Calculated properties

Q: What does HSE03 give for L10 PtFe in P4/mmm (at a pressure of 4 GPa)?
A: The net magnetic moment μ is 1.80 Bohr magnetons per atom.
As measured, PtFe (P4/mmm) at ambient pressure has a net moment of 1.7 μB/atom.

Task: estimate the LDA result for BaCrF6 in Fm-3m.
Answer: net magnetic moment μ 0.25 Bohr magnetons per atom

Task: estimate the PBEsol result for AgPt$_6$Fe in P4/mmm.
Answer: net magnetic moment μ 0.52 Bohr magnetons per atom

Q: What does HSE06 give for Mn$_2$PbCl$_6$ in P-31m (+2% [0001] uniaxial strain)?
A: The net magnetic moment μ is 1.11 Bohr magnetons per atom.